Simulation summary

r2SCAN+U predicts that Cr3VO6 [R3, no. 146] has a volume of 9.8 Å³/atom.
r2SCAN meta-GGA gives Y2Co15Ga2 [R-3m] a volume of 12.9 Å³/atom.
r2SCAN meta-GGA predicts that rubidium hexafluorouranate(IV) [Cmcm, no. 63] has a volume of 17.7 Å³/atom. In the lab, Rb2UF6 (Cmcm) shows a volume of 17.70 Å³/atom (diffraction).
r2SCAN+U gives Fe4F13 [P4/mmm] a volume of 13.3 Å³/atom.
r2SCAN+U predicts that NaVF3 [Imma] has a volume of 12.5 Å³/atom.
r2SCAN meta-GGA gives SmCuP2 [I4/mmm, no. 139] a volume of 17.6 Å³/atom. In the lab, SmCuP2 (I4/mmm) shows a volume of 17.90 Å³/atom (diffraction).
r2SCAN+rVV10 gives CoTaTe2 [P21/c, no. 14] a volume of 22.8 Å³/atom. Measurements on CoTaTe2 (P21/c) find a volume of 22.21 Å³/atom (298 K, diffraction).
r2SCAN+U predicts that NiHPO4·H2O [Cmc21, no. 36] has a volume of 10.1 Å³/atom.
DFT (PBE) predicts that HfRe2BC [Cmcm, no. 63] has a volume of 12.6 Å³/atom.
DFT (PBE) gives Lu2NiMnO6 [P21/c] a volume of 10.7 Å³/atom.
r2SCAN meta-GGA predicts that U2Pt2Sn [P42/mnm, no. 136] has a volume of 22.6 Å³/atom.
r2SCAN+rVV10 predicts that NiCr(CN2)2 [Pnnm, no. 58] has a volume of 9.9 Å³/atom.
r2SCAN+U predicts that CsFeSiO4 [Pna21, no. 33] has a volume of 17.4 Å³/atom.
DFT (PBE) gives Li10Mn2O7 [C2] a volume of 9.3 Å³/atom.
r2SCAN meta-GGA gives CoFeO2(OH)2 [P21/c, no. 14] a volume of 7.5 Å³/atom.
r2SCAN+U predicts that Li2CrF6 [P42/mnm] has a volume of 10.2 Å³/atom. In the lab, Li2CrF6 (P21/c) shows a volume of 10.38 Å³/atom (diffraction).
r2SCAN meta-GGA predicts that MnMo2O4 [P2, no. 3] has a volume of 11.3 Å³/atom.
r2SCAN meta-GGA predicts that lithium beryllium phosphate [Pna21, no. 33] has a volume of 10.0 Å³/atom.
r2SCAN+rVV10 predicts that Lu2CSe [R-3m, no. 166] has a volume of 18.3 Å³/atom.
r2SCAN meta-GGA gives TiIn2 [Pbam, no. 55] a volume of 20.8 Å³/atom.
r2SCAN+U predicts that Ba4FeO5 [Pmmm, no. 47] has a volume of 19.1 Å³/atom.
DFT (PBEsol) predicts that BaGa2SnSe6 [P1, no. 1] has a volume of 27.2 Å³/atom.
r2SCAN meta-GGA predicts that K2Ni2PtO6 [R3, no. 146] has a volume of 13.0 Å³/atom.
r2SCAN meta-GGA gives VCoGa8 [Pm-3m] a volume of 17.4 Å³/atom.